Simulation summary

* CaCu5-type LaNi5: DFT-PBEsol volume 13.7 Å³/atom; vs experimental value: volume = 14.42 Å³/atom (diffraction)
* MgCdAsCl in P3m1, (11-20) surface, 8.8 Å film: hybrid DFT (HSE06) (remark: doubtful: the cells may differ in a second way, such as a distortion that only some of them made, so their differences needn't come from the stated change) IP 5.79 eV
* Hf2TiNiSi4 in Pm: DFT-PBEsol volume 15.3 Å³/atom
* HfTi3O8 in I-42m: DFT-PBEsol average ε∞ 7.071, static refractive index n(0) averaged over directions 2.659, optical anisotropy Δn (ne − no) -0.341
* In2O3 in C2/m, (110) surface, 12.7 Å thick: LAK (remark: doubtful: it includes the strain energy of another functional's geometry) surface formation energy 1.54 J m⁻²
* PbSiGe2 in R3m: DFT-PBE length of lattice vector a 4.228 Å, lattice parameter c 21.18 Å, density 5.781 g cm⁻³, mean nearest-neighbour distance 2.516 Å, shortest interatomic distance d_min 2.412 Å
* 1T'-MoTe2, neutral H interstitial (H(i)), 24-site supercell: r²SCAN+D3(BJ) maximum host-atom displacement 0.116 Å
* PbSnSe2 in P4/nmm, (100) surface, 6.5 Å thick: DFT (r2SCAN) IP 4.61 eV
* In8N2SbPAs4 in P1: DFT-PBE average DOS within approximately ±0.4 eV of the Fermi level 0.163 states/eV per atom
* FeB-type HfSi, (001) surface, 13.0 Å thick: DFT-PBEsol average DOS within approximately ±0.2 eV of the Fermi level 0.609 states/eV per atom
* 4H-Ag in P6_3/mmc, (0001) surface, 11.7 Å thick: PET-OMat-S (machine-learned potential) surface formation energy 0.69 J m⁻²; vs experimental value: Ag (Fm-3m): mean surface energy = 1.14 J/m²
* antifluorite Li2Se, (110) surface, 12.8 Å thick: MACE-MPA-0 (machine-learned potential) surface formation energy 0.42 J m⁻²
* RuGe2, thin film exposing the (111) face, ~14 Å thick, outermost Ge replaced by Ir: DFT-PBEsol mean nearest-neighbour distance 2.478 Å, thickness excluding van der Waals radii 10.78 Å, nearest-neighbour separation between a substitutional atom and the host film 2.423 Å
* stishovite (SiO2), (100) surface, 10.6 Å thick: PBE+D3 (remark: doubtful: it includes the strain energy of another functional's geometry) surface formation energy 1.33 J m⁻²; vs experimental value: SiO2 (phase not stated): mean surface energy = 0.307 J/m² (silica)
* ZrGeO4 in I41/a, (001) surface, 13.2 Å film: DFT-PBE IP 7.51 eV
* B1 ZrC, (001) surface, 7.1 Å thick: DFT-PBE mean nearest-neighbour distance 2.296 Å, extent of the slab's atomic coordinates along the surface normal 4.656 Å, shortest interatomic distance d_min 2.263 Å